Task: estimate the SCAN result for defect chalcopyrite Ga2HgS4.
Answer: V/N 22.6 A^3/atom
Measurements on it find a volume of 22.21 Å³/atom (diffraction).

Task: estimate the r2SCAN0 result for thortveitite-type Mn2P2O7 (C2/m).
Answer: a-axis lattice constant 6.596 Å, cell parameter along the b axis 8.548 Å, cell parameter along the c axis 4.534 Å and β 102.57 degrees
In experiments on Mn2P2O7 (C2/m), a = 6.62, b = 8.578, c = 4.538 Å (powder, 296 K, X-ray diffraction, on the paper's own axes).

Task: estimate the PBE+D3 result for akimotoite (MgSiO3).
Answer: stiffness matrix element C33 354 GPa, stiffness matrix element C44 102 GPa and stiffness matrix element C66 145 GPa
Experiment gives MgSiO3 (R-3) a C33 of 382 GPa (ilmenite, single crystal), a C44 of 106 GPa (ilmenite, single crystal) and a C66 of 152 GPa (ilmenite, single crystal).

Q: What does GGA-PBEsol give for the Tm-Zn compound TmZn (No. 221)?
A: The V/N is 20.7 A^3/atom.
Measurements on TmZn (Pm-3m) find a volume of 21.70 Å³/atom (diffraction).

Q: What does r2SCAN+D4 give for W5Si3-type Cr5Si3?
A: The m_spin(Cr) is 2.26 μ_B and the m_spin(Si) is 0.01 μ_B.

Task: estimate the r2SCAN+D3 result for rhombohedral KIO3 (R3m).
Answer: a-axis lattice constant 6.204 Å and cell parameter along the c axis 7.818 Å

Q: What does BEEF-vdW, with its ensemble's spread give for RhSn2 (I4/mcm)?
A: The E_f is -0.36 eV/atom.

Q: What does vdW-DF-cx give for carobbiite (KF)?
A: The Γ-point TO mode frequency is 180 1/cm.
When it is measured, the zone-centre TO phonon is 190 cm⁻¹ (cubic).

Task: estimate the DD-RSH-CAM with spin-orbit coupling result for TlTaS3 (Pnma) (on the r2SCAN structure).
Answer: calculated E_g^dir 1.18 eV
Experimentally, TlTaS3 (Pnma) has an optical gap of 0.78 eV (at an unstated temperature).

Task: estimate the MS2 result for 211 MAX phase AlV2C.
Answer: bulk modulus 185 GPa
Measurements on AlV2C (P63/mmc) find a bulk modulus of 201 GPa (MAX phase).

Task: estimate the GGA-PBE result for L12 Rh3Zr (No. 221).
Answer: a-axis lattice constant 3.955 Å
Experiment gives it a = 3.927 Å (diffraction).

Task: estimate the r2SCANh result for NaCl-type NaI.
Answer: modulus of elasticity in shear (isotropic) 10.0 GPa, polycrystalline Young's modulus E 25.1 GPa, Poisson coefficient ν in the isotropic approximation 0.253, stiffness matrix element C11 35.2 GPa, stiffness matrix element C12 7.9 GPa and stiffness matrix element C13 7.9 GPa
Measurements on it find a shear modulus of 8.56 GPa (rock salt, single crystal, 298 K, Hill average of single-crystal constants, ultrasonic pulse), a Young's modulus of 22 GPa, a Poisson's ratio of 0.25 (298.15 K), a C11 of 30.07 GPa (cubic, single crystal, 300 K) and a C12 of 9.12 GPa (cubic, single crystal).